First-principles data

intermetallic CoGa₄ [Im3̄m, cubic] was studied in r²SCAN, where its largest local moment equals 0.93 μ_B, its saturation magnetic polarisation Js equals 0.15 T, its absolute DOS spin polarization at EF equals 13 % and its energy of the lowest non-ferromagnetic order relative to the ferromagnetic state equals 72 meV per magnetic atom.
Within r²SCAN, CaCN₂ [Pnnm, orthorhombic] is found to have a volume per atom of 13.8 Å3/atom. In experiments on CaCN2 (R-3m), the volume is 14.54 Å³/atom (diffraction).
Within r2SCAN+rVV10, Li2HfCl4F2 [I4/mmm] is found to have a density of 3.16 g cm⁻³, a signed distance to the hull of all other phases (positive above) of 115 meV/atom and an E_coh per atom of 4.47 eV/atom.
Within r2SCAN+rVV10, the barium gold nitride Ba₂AuN [P6₃/mmc, hexagonal] is found to have a B0 of 43 GPa.